Simulation summary

compound & space group & case & theory & calculated band gap Eg [eV] & measured \\
\hline
CuScO2 & R-3m & on the lattice of NaScO2 & GLLB-SC & 2.39 & unstrained CuScO2 (3-layer polytype, R-3m): optical gap 3.88 eV (powder, UV-vis absorption spectra) \\
cubic perovskite KO3Ta & - & uniaxially strained by -4.5% along [001], zero transverse strain & GW (G0W0 from PBE) & 3.31 & KO3Ta (Pm-3m): band gap 3.5 eV (n-type) \\
AsB2Sb & P-4m2 & (001) biaxial strain, ε = -2.25% & GW (G0W0 from PBEsol) & 0.98 & - \\
CuAl & P63/mmc & - & PBEsol & 0.00 & CuAl (body-centered orthorhombic): band gap 0 eV (metallic, no gap) \\